DFT results

## rhombohedral KNbO3 (R3m)
HSE06 results
calculated bandgap energy: 3.7 eV

## rhombohedral AmH6Ir (No. 166)
HSE06 results
calculated bandgap energy: 0.8 eV

## K5Zr2F13 (C2/m)
HSE06 results
calculated bandgap energy: 8.6 eV

## monoclinic Na2PuS4Sb (No. 10)
r²SCAN results
calculated bandgap energy: 1.0 eV

## AsTeS$_{3}$ (P2$_{1}$/c)
r²SCAN+rVV10 results
calculated bandgap energy: 0.2 eV

## Pt$_{4}$NiFe (Cmmm)
HSE06 results
calculated bandgap energy: 0.0 eV

## Y$_{2}$Se$_{3}$ (C2/c)
HSE06 results
calculated bandgap energy: 2.1 eV

## C$_{15}$H$_{14}$Cl$_{2}$N$_{2}$O$_{2}$ (P$\bar{1}$)
HSE06 results
calculated bandgap energy: 4.2 eV

## Eu$_{2}$LiSi$_{3}$ (C2/m)
r²SCAN results
calculated bandgap energy: 0.0 eV

## Rb$_{2}$SiSe$_{3}$ (C2/m)
HSE06 results
calculated bandgap energy: 2.9 eV

## MnTe$_{6}$O$_{13}$ (R$\bar{3}$)
HSE06 results
calculated bandgap energy: 3.5 eV

## PbNaKF$_{6}$ (P$\bar{3}$1c)
HSE06 results
calculated bandgap energy: 5.8 eV

## orthorhombic FeMg6NiO8 (No. 47)
r²SCAN+U results
calculated bandgap energy: 2.5 eV

## C$_{12}$H$_{14}$N$_{2}$O$_{2}$S$_{2}$ (P$\bar{1}$)
HSE06 results
calculated bandgap energy: 3.7 eV

## delafossite RhAgO$_{2}$
GW (G₀W₀@r²SCAN) results
calculated bandgap energy: 1.5 eV
observed: optical gap = 1.7 eV (the onset of absorption, at an unstated temperature, by diffuse reflectance, on a powder in KBr)

## Pd$_{2}$LaBaP$_{2}$ (P$\bar{3}$m1)
r²SCAN results
calculated bandgap energy: 0.0 eV

## Ti2ON2 (P1)
HSE06 results
calculated bandgap energy: 2.0 eV

## CaSb$_{2}$O$_{9}$P$_{2}$ (Pnma)
r²SCAN results
calculated bandgap energy: 2.6 eV

## LiBi2PtO6 (P21/c)
HSE06 results
calculated bandgap energy: 0.0 eV

## Sc3IrGa2Al3 (P-62m)
r²SCAN results
calculated bandgap energy: 0.0 eV

## BiGa2AlO6 (C2/c)
r²SCAN results
calculated bandgap energy: 3.5 eV

## Pt$_{2}$Pd$_{3}$Ca (P6/mmm)
r²SCAN results
calculated bandgap energy: 0.0 eV

## LaY3Ga2 (Pmc21)
r²SCAN results
calculated bandgap energy: 0.0 eV

## EuNpO$_{4}$(OH)·H$_{2}$O (P$\bar{1}$)
HSE06 results
calculated bandgap energy: 2.5 eV